Computed values

At the r²SCAN level, LuMoO$_{4}$ (C2/c, #15) shows a mean atomic volume of 11.7 Å^3/atom. According to PBEsol, ZrMoN (P4/nmm, #129) has a mean atomic volume of 13.2 Å^3/atom. At the r²SCAN level, ordered TiSb$_{0.5}$P$_{0.5}$ (P6$_{3}$/mmc, #194) shows a mean atomic volume of 18.0 Å^3/atom. According to r²SCAN, CaAsP2 (P-1) has a mean atomic volume of 21.3 Å^3/atom. According to r²SCAN, CuBSeS (I2$_{1}$2$_{1}$2$_{1}$, #24) has a mean atomic volume of 15.4 Å^3/atom. According to r²SCAN, Zr$_{10}$Pb$_{3}$Sn$_{3}$ (P$\bar{6}$2m, #189) has a mean atomic volume of 23.2 Å^3/atom. At the r²SCAN level, Y$_{2}$InN (P6$_{3}$/mmc, #194) shows a mean atomic volume of 21.2 Å^3/atom. According to r2SCAN+rVV10, ZrNbO$_{4}$ (C2/m, #12) has a mean atomic volume of 11.7 Å^3/atom. According to r2SCAN+rVV10, zavaritskite (bismuth oxyfluoride) has a mean atomic volume of 14.3 Å^3/atom. Measurements on it find a volume of 14.66 Å³/atom (diffraction). At the r2SCAN+U level, Sr$_{3}$ScCrO$_{6}$ (R$\bar{3}$c, #167) shows a mean atomic volume of 13.5 Å^3/atom. According to HSE06, Ba$_{2}$CdGe$_{2}$O$_{7}$ (P$\bar{4}$2$_{1}$m, #113) has a mean atomic volume of 17.4 Å^3/atom. According to r2SCAN+U, MnGaSnO$_{5}$ (Pnnm, #58) has a mean atomic volume of 14.1 Å^3/atom.